{"compound": "TiO2", "space_group": "P3221", "system": "on the lattice of GeO2", "method": "PBEsol", "softest optical mode frequency at q = 0 (negative if unstable) [cm⁻¹]": 112.1, "average high-frequency dielectric constant": 4.480, "long-wavelength index of refraction (isotropic average)": 2.117, "birefringence (ne − no)": 0.098, "experimental value": "unstrained TiO2 (phase not stated): refractive index = 2.58; unstrained TiO2 (rutile, P42/mnm): electronic permittivity = 7.3 (square of refractive index), size of the birefringence = 0.287 (at 589 nm)"}
{"compound": "skutterudite IrSb3", "method": "PBEsol", "softest optical mode frequency at q = 0 (negative if unstable) [cm⁻¹]": 80.42}
{"compound": "hexagonal WSi2", "system": "+2% (11-20) biaxial strain, out-of-plane dimension fixed", "method": "r2SCAN", "softest optical mode frequency at q = 0 (negative if unstable) [cm⁻¹]": 146.4}
{"compound": "FePtNi2", "space_group": "P2/m, monoclinic", "method": "SevenNet-0 (machine-learned potential)", "softest optical mode frequency at q = 0 (negative if unstable) [cm⁻¹]": 56.69}
{"compound": "HgInAl", "space_group": "F-43m, cubic", "method": "SevenNet-0 (machine-learned potential)", "softest optical mode frequency at q = 0 (negative if unstable) [cm⁻¹]": 97.06}
{"compound": "Sr2BiTaO6", "space_group": "P4/mmm, tetragonal", "method": "PBE", "softest optical mode frequency at q = 0 (negative if unstable) [cm⁻¹]": -212.4}
{"compound": "ordered In0.25Ga0.75Te0.5Se0.5", "space_group": "P3m1, trigonal", "system": "-1% [0001] uniaxial strain", "method": "PBE+D3(BJ)", "softest optical mode frequency at q = 0 (negative if unstable) [cm⁻¹]": 21.79}
{"compound": "Heusler MgNi2In", "method": "PBEsol", "softest optical mode frequency at q = 0 (negative if unstable) [cm⁻¹]": 138.7}
{"compound": "B2PN", "space_group": "P-4m2, tetragonal", "system": "-2.4% (001) biaxial strain, out-of-plane dimension fixed", "method": "r2SCAN", "softest optical mode frequency at q = 0 (negative if unstable) [cm⁻¹]": 430.8}
{"compound": "AlB2-type YB2", "space_group": "P6/mmm, hexagonal", "method": "PET-MAD-S 1.6 (machine-learned potential)", "softest optical mode frequency at q = 0 (negative if unstable) [cm⁻¹]": 323.0}
{"compound": "cubic ThO2", "system": "(001) biaxial strain, ε = -1%", "method": "PBEsol", "softest optical mode frequency at q = 0 (negative if unstable) [cm⁻¹]": 293.9, "average high-frequency dielectric constant": 4.891, "long-wavelength index of refraction (isotropic average)": 2.212, "birefringence (ne − no)": 0.019, "experimental value": "unstrained ThO2 (Fm-3m): electronic permittivity = 4.7 (295 K, infrared ellipsometry); unstrained ThO2 (thorianite, Fm-3m): refractive index = 2.2 (at 589 nm)"}
{"compound": "HfSn3S8", "space_group": "C2/m, monoclinic", "method": "MACE-MPA-0+D3(BJ) (machine-learned potential)", "softest optical mode frequency at q = 0 (negative if unstable) [cm⁻¹]": 38.75}
{"compound": "luzonite Al0.25Ga0.75As", "method": "LDA", "softest optical mode frequency at q = 0 (negative if unstable) [cm⁻¹]": 69.45}
{"compound": "Co2PtNiSi4", "space_group": "Pm, monoclinic", "method": "PET-OMat-S (machine-learned potential)", "softest optical mode frequency at q = 0 (negative if unstable) [cm⁻¹]": 114.8}
{"compound": "NaLiSiH6", "space_group": "F-43m", "method": "r2SCAN", "softest optical mode frequency at q = 0 (negative if unstable) [cm⁻¹]": 44.74}
{"compound": "ordered Mg0.5Cd0.5S0.75Se0.25", "space_group": "Cmmm, orthorhombic", "system": "+2% (010) biaxial strain, out-of-plane dimension fixed", "method": "PBE", "softest optical mode frequency at q = 0 (negative if unstable) [cm⁻¹]": -79.43}
{"compound": "γ-CuCl", "system": "+4.5% [110] uniaxial strain", "method": "GFN1-xTB (tight binding)", "softest optical mode frequency at q = 0 (negative if unstable) [cm⁻¹]": 206.6}
{"compound": "ordered AlP0.25Sb0.75", "space_group": "P-4m2, tetragonal", "method": "PBEsol", "softest optical mode frequency at q = 0 (negative if unstable) [cm⁻¹]": 54.16}
{"compound": "rhombohedral Sb", "space_group": "R-3m, rhombohedral", "method": "PET-OMat-S (machine-learned potential)", "softest optical mode frequency at q = 0 (negative if unstable) [cm⁻¹]": 116.5}
{"compound": "hcp Ag", "space_group": "P63/mmc", "system": "-1% biaxial strain in the (0001) plane", "method": "revPBE+D3(BJ)", "softest optical mode frequency at q = 0 (negative if unstable) [cm⁻¹]": 74.65}
{"compound": "BeZn3Te4", "space_group": "P3m1, trigonal", "method": "r2SCAN", "softest optical mode frequency at q = 0 (negative if unstable) [cm⁻¹]": 38.06}
{"compound": "GaAlSe3", "space_group": "Cm, monoclinic", "method": "SevenNet-0+D3(BJ) (machine-learned potential)", "softest optical mode frequency at q = 0 (negative if unstable) [cm⁻¹]": 50.86}
{"compound": "Ga4P3As", "space_group": "P-4m2", "method": "SevenNet-l3i5 (machine-learned potential)", "softest optical mode frequency at q = 0 (negative if unstable) [cm⁻¹]": 74.48}
{"compound": "corundum-type In2O3", "space_group": "R-3c", "system": "+4.5% shear strain between [1-100] and [0001]", "method": "r2SCAN", "softest optical mode frequency at q = 0 (negative if unstable) [cm⁻¹]": 125.4, "average high-frequency dielectric constant": 4.479, "long-wavelength index of refraction (isotropic average)": 2.116, "experimental value": "unstrained In2O3 (Ia-3): electronic permittivity = 4.5, refractive index = 2.1"}
{"compound": "LiW6Se8", "space_group": "R-3, rhombohedral", "method": "PET-OMAD-S (machine-learned potential)", "softest optical mode frequency at q = 0 (negative if unstable) [cm⁻¹]": -91.85}
{"compound": "AgAlGe", "space_group": "F-43m, cubic", "method": "r2SCAN", "softest optical mode frequency at q = 0 (negative if unstable) [cm⁻¹]": 105.0}
{"compound": "Li4Cl3Br", "space_group": "Cmmm", "system": "-3% uniaxial strain along [100], other dimensions held", "method": "revPBE", "softest optical mode frequency at q = 0 (negative if unstable) [cm⁻¹]": 80.95}
{"compound": "SrMgBr4", "space_group": "P4/mmm", "method": "PBEsol", "remark": "doubtful", "softest optical mode frequency at q = 0 (negative if unstable) [cm⁻¹]": -57.16}
{"compound": "NbSe2", "system": "sheet, +1% biaxial strain in its plane", "method": "r2SCAN", "softest optical mode frequency at q = 0 (negative if unstable) [cm⁻¹]": 126.8}
{"compound": "Hf2GeSiO8", "space_group": "Imm2", "method": "SevenNet-l3i5 (machine-learned potential)", "softest optical mode frequency at q = 0 (negative if unstable) [cm⁻¹]": -151.5}
{"compound": "Sb2Si2O7", "space_group": "Fd-3m, cubic", "method": "SevenNet-0 (machine-learned potential)", "softest optical mode frequency at q = 0 (negative if unstable) [cm⁻¹]": -257.9}
{"compound": "B19 TiPd", "space_group": "Pmma", "system": "+3% uniaxial strain along [010]", "method": "PBE", "softest optical mode frequency at q = 0 (negative if unstable) [cm⁻¹]": 76.17}